Formula	Symmetry	Case	Method	V/N [A^3/atom]	experimental value
C14H8Se2	Pbca, No. 61	pressure: 4 GPa	r²SCAN+rVV10	9.4	C14H8Se2 (Pbca) at ambient pressure: volume 11.95 Å³/atom (293 K, diffraction)